Simulation summary

HSE06 predicts that La2Au6Al (P-3m1) (-1.6% uniaxial strain along [0001]) has a mean atomic volume of 22 Å^3/atom.
rVV10 gives ZrMn6Ge6 (P6/mmm) (spins 120° order) a mean atomic volume of 15 Å^3/atom. When ZrMn6Ge6 (P6/mmm) is measured, the volume is 14.27 Å³/atom (diffraction).
GFN1-xTB (tight binding) predicts that ordered Ga0.5Al0.5As (P3m1) has a mean atomic volume of 23 Å^3/atom.
r²SCAN predicts that AuAlS2 (I-42d) has a mean atomic volume of 21 Å^3/atom.